Calculated properties

Q: What does HSE06@PBE give for the ordered Cd₀.₅Zn₀.₅S₀.₅Se₀.₅ (112̄0) surface in P3m1 (t_film = 8.2 Å)?
A: The electron affinity is 3.88 eV.

Q: What does SevenNet-0 (machine-learned potential) give for MgSc₂N₂F₂ in F4̄3m?
A: The formation energy is -2.26 eV/atom.

As measured, WO2 (P21/c) has a work function of 4.95 eV.
Q: What does DFT-PBEsol give for the rutile WO₂ (001) surface (t_film = 6.7 Å)?
A: The work function is 4.02 eV.

Q: What does DFT-PBEsol give for the Al₆SbAs₅ (101̄0) surface in P31m (t_film = 12.2 Å)?
A: The ionization potential is 5.27 eV.

Q: What does PET-OMat-S+D3(BJ) (machine-learned potential) give for BiInSe3 in P21/m?
A: The formation energy is -0.45 eV/atom.

Q: What does DFT-PBE give for a neutral Ge antisite on the Si site in ordered Ge₁.₅Si₁.₅N₄ in P6̄ (28-atom simulation cell, with respect to the elemental phases)?
A: The formation energy is 2.51 eV.

Q: What does DFT-PBE give for Na₂ReI₆ in R3̄ (remark: doubtful: it includes the strain energy of another functional's geometry)?
A: The formation energy is -0.65 eV/atom.

Q: What does DFT (r2SCAN) give for O substituting for N (site 3 of 6) in Hf2TiNb3N6 in P3m1 (4.17% O)?
A: The density of states within about 0.4 eV of the Fermi level is 0.299 states/eV per atom.

Task: estimate the DFT-PBE result for ordered Cs₀.₂₅K₀.₇₅Cl in Im3̄m.
Answer: volume 31.0 Å³/atom

Task: estimate the DFT-PBEsol result for Ag₂O in Cmme (biaxially strained by +1.6% in the (110) plane).
Answer: lattice constant a 6.431 Å, lattice constant b 6.758 Å and lattice constant c 4.779 Å

Task: estimate the DFT (r2SCAN) result for Ga at the In position (7-fold site) in Pt₃In₇ in Im3̄m (doped with 7.14% gallium) (remark: doubtful).
Answer: density of states within about 0.4 eV of the Fermi level 0.272 states/eV per atom

Q: What does r²SCAN+D3(BJ) give for a sheet of GaSe in P6̄m2 (layer count 1) (remark: doubtful: it includes the strain energy of another functional's geometry)?
A: The formation energy is -0.64 eV/atom.

Task: estimate the HSE06@PBE result for the scheelite-type HfGeO₄ (001) surface (t_film = 10.6 Å).
Answer: calculated smallest direct gap 5.538 eV

Q: What does PW91 give for the monoclinic Cu₂SnS₃ (010) surface (t_film = 5.8 Å)?
A: The electron affinity is 4.81 eV.

Task: estimate the RPBE result for CdAgAsO₄ in Cmcm (remark: doubtful: the gap is so narrow that the bands may be inverted).
Answer: hole mass (harmonic mean over directions) 1.708 m_e

Measurements on bulk InGaS3 (P61) find a band gap of 2.73 eV (imaging spectroscopic ellipsometry).
Q: What does DFT-PBE give for the InGaS₃ (010) surface in Cm (t_film = 7.7 Å)?
A: The calculated smallest direct gap is 1.915 eV.

Task: estimate the WC result for the (100) surface of InGa2N3 in Cmc21 (5.0 Å film).
Answer: calculated smallest direct gap 1.214 eV

Task: estimate the MACE-MPA-0 (machine-learned potential) result for Na2TeO3 in P-3.
Answer: bulk modulus 31 GPa

Task: estimate the r²SCAN+SOC result for a neutral W vacancy in TiW2B6 in R-3m (36-atom cell).
Answer: density of states within about 0.4 eV of the Fermi level 0.331 states/eV per atom

Task: estimate the hybrid DFT (HSE06) result for ordered Li₂La₂Si₂.₅Ge₀.₅ in Cm.
Answer: calculated band gap 0.00 eV

Q: What does DFT-PBEsol give for the ordered CsBr₀.₅I₀.₅ (110) surface in P4/mmm (t_film = 15.5 Å)?
A: The electron affinity is 1.39 eV.

Task: estimate the DFT-PBE result for B at the C position (site 2 of 5) in GeSi₅C₅Sn in P3m1 (doped with 20% boron).
Answer: density of states within about 0.4 eV of the Fermi level 0.163 states/eV per atom

Task: estimate the DFT-PBE result for Sc₂PtLi in Fm3̄m.
Answer: lattice constant a 6.605 Å, density 6.730 g/cm³, mean distance to the nearest neighbour 2.860 Å and shortest distance between two atoms 2.860 Å

Q: What does WC give for Ga₂NP in P3m1?
A: The density of states within about 0.2 eV of the Fermi level is 0.079 states/eV per atom.

Task: estimate the r²SCAN+D3(BJ) result for the B1 KH (001) surface (t_film = 16.8 Å) (remark: doubtful: the cell, or its vacuum, may be too small for this result).
Answer: electron affinity 0.40 eV

Task: estimate the DFT-PBE result for B1 InN (remark: doubtful).
Answer: density of states within about 0.4 eV of the Fermi level 0.039 states/eV per atom

Task: estimate the DFT (LDA) result for the ordered PbS₀.₅Te₀.₅ (112̄0) surface in R3̄m (t_film = 6.7 Å).
Answer: work function 4.55 eV

Task: estimate the DFT-PBE result for 1T-Li₂MnO₂.
Answer: largest spin moment on one atom 4.329 μB

Q: What does optB86b-vdW give for a neutral Zr vacancy defect in ordered Zr₀.₅Ti₀.₅Si in Pmc2₁ (32-atom simulation cell, with respect to the elemental phases) (remark: doubtful: it includes the strain energy of another functional's geometry)?
A: The formation energy is 3.51 eV.

Q: What does SevenNet-0 (machine-learned potential) give for the NaSrP (101̄0) surface in P6̄2m (t_film = 20.0 Å)?
A: The surface energy is 0.53 J/m2.

Q: What does DFT-PBEsol give for the (11-20) surface of In2CS in P3m1 (5.7 Å film)?
A: The electron affinity is 4.56 eV.

Q: What does DFT (LDA) give for P substituting for Te (next to 1 Cd and 3 Zn) in CdZn5S3Te3 in P3m1 (1 in 9)?
A: The lattice constant a is 3.977 Å, the lattice constant c is 20.09 Å, the mean distance from the doped site to its 4 nearest neighbours is 2.292 Å and the change in volume per atom is -2.751 %.